According to GGA-PBE, cubic Ba<sub>2</sub>TiSnO<sub>6</sub> [Fm-3m, No. 225] has a volume of 14 Å³ per atom.
According to GGA-PBE, trigonal Ta<sub>2</sub>NbMoCo<sub>8</sub> [P3m1, No. 156] (uniaxial strain ∥ [0001]: +0.8%) has a volume of 13 Å³ per atom.
According to GGA-PBE, rhombohedral perovskite KNbO<sub>3</sub> has a volume of 13 Å³ per atom. Experimentally, KNbO3 (P4mm) has a volume of 12.98 Å³/atom (diffraction).
According to GGA-PBE, rhombohedral In<sub>3</sub>Ga<sub>2</sub>PSb<sub>4</sub> [R3m, No. 160] has a volume of 32 Å³ per atom.
At the PET-OMat-S (machine-learned potential) level, monoclinic HfWO<sub>5</sub> [Pm, No. 6] ((100)-plane biaxial strain: +3%) (remark: doubtful) shows a volume of 15 Å³ per atom.
At the DFT-LDA level, Pb3F5I [Cmc21] (at 3 GPa) shows a volume of 18 Å³ per atom.
At the PET-OMAD-S+D3(BJ) (machine-learned potential) level, Li₂TiMoO₆ [R3] (ε_biax = -3% in the (11-20) plane) shows a volume of 9 Å³ per atom.
At the PBE+U level, orthorhombic GdNd<sub>2</sub>Co<sub>3</sub>Al [Cmcm, No. 63] shows a volume of 20 Å³ per atom.
According to GGA-PBEsol, cubic PbTiO<sub>3</sub> has a volume of 12 Å³ per atom. Experimentally, PbTiO3 (P4mm) has a volume of 12.68 Å³/atom (298 K, diffraction).
At the SevenNet-l3i5 (machine-learned potential) level, orthorhombic Cd<sub>4</sub>STe<sub>3</sub> [Pmm2, No. 25] shows a volume of 34 Å³ per atom.
At the GFN1-xTB (tight binding) level, Ga2Al2As3Bi [Pm] (+3% biaxial strain in the (001) plane) shows a volume of 27 Å³ per atom.
At the SevenNet-0 (machine-learned potential) level, monoclinic W<sub>2</sub>GeSi<sub>3</sub> [C2/m, No. 12] shows a volume of 14 Å³ per atom.
According to rVV10, WRe3O12 [Pmm2] (+0.8% uniaxial strain along [100]) has a volume of 13 Å³ per atom.
According to GGA-PBE, orthorhombic BaBC<sub>7</sub> [Amm2, No. 38] has a volume of 13 Å³ per atom.
At the PW91 level, cubic Fe<sub>3</sub>Ni [Pm-3m, No. 221] (remark: doubtful) shows a volume of 10 Å³ per atom.
According to PET-MAD-S 1.6 (machine-learned potential), monoclinic PtCo<sub>3</sub>Ge<sub>2</sub>Si<sub>2</sub> [Pm, No. 6] (at 12 GPa) has a volume of 12 Å³ per atom.